formula, symmetry, system, experimental value, functional, volume [Å³ per atom]
Hf3VO8, C2/m, +1% uniaxial strain along [010], -, PBEsol, 11.8
HfGeO4, P4/nbm, -, HfGeO4 (I41/a): volume 10.34 Å³/atom (diffraction), PBEsol, 10.1
Ta4NiS8, P-3m1, -, -, PBE+D3(BJ), 17.1
La2PbSnO6, P4/mmm, -, -, r²SCAN, 15.4
ordered Cd0.5Zn0.5O, P1, Cm order with 58% unlike pairs, -, PBEsol, 13.9
TaGe, P63/mmc, -, -, PBE, 22.3
TaW3S8, Pmm2, at 2 GPa, -, GFN1-xTB (tight binding), 16.3
InGa3Al2N6, Cm, +1% biaxial strain in the (001) plane, -, PBE, 12.2
AgCu2Sn, F-43m, -, -, PBE, 16.5
TlBiS2, P63/mmc, -, "TlBiS2 (R-3m): volume 26.59 Å³/atom (295 K, diffraction)", LDA, 25.5
PtNi2GeSi2, Pmm2, -, -, r²SCAN, 13.1
MnAl, Pm-3m, -, -, PBE, 12.8